Computed values

1. WO<sub>3</sub> (Cmcm), -2% uniaxial strain along [100]: MACE-MPA-0 (machine-learned potential) E(ε) − E(0) 3.324 meV/atom, stress along the uniaxial loading direction (positive for tension) -3.714 GPa
2. SnTi<sub>2</sub>Pb<sub>3</sub>O<sub>9</sub> (Pm), +1.5% biaxial strain in the (001) plane: r²SCAN distance from Ti to its farthest first-shell neighbor 2.281 Å, relative change in the (001) interplanar spacing -1.018 %
3. AlLiO<sub>2</sub> (R3m): r²SCAN volume 8.9 A^3/atom [observed: AlLiO2 (P41212): volume = 10.52 Å³/atom (diffraction)]
4. SnCs<sub>2</sub>I<sub>6</sub> double perovskite, -3% biaxial strain in the (001) plane: PET-MAD-S 1.6+D3(BJ) (machine-learned potential) E(ε) − E(0) 5.356 meV/atom, average in-plane stress (tensile positive) -0.763 GPa
5. Ti<sub>2</sub>ZrHfO<sub>8</sub> (C222): SCAN (remark: doubtful: it includes the strain energy of another functional's geometry) ΔE<sub>f</sub> -3.61 eV/atom
6. NbP (P-6m2): PBEsol calculated density 6.605 g/cm^3, avg. NN distance r<sub>NN</sub> 2.523 Å, lattice parameter a 3.292 Å, c-axis lattice parameter 3.319 Å, average distance from the P site to its 6 nearest neighbors 2.523 Å [observed: NbP (I41md): density = 6.504 g/cm³ (X-ray)]
7. NbAgO<sub>3</sub> (Cmcm), -0.5% uniaxial strain along [001]: HSE06@PBE calculated band-gap energy 2.88 eV [observed: unstrained NbAgO3 (phase not stated): band gap = 2.8 eV (approximate)]
8. MnCaSO<sub>2</sub> (P4/mmm): PET-OMat-S (machine-learned potential) Debye temperature Θ<sub>D</sub> from the average sound velocity 469.6 K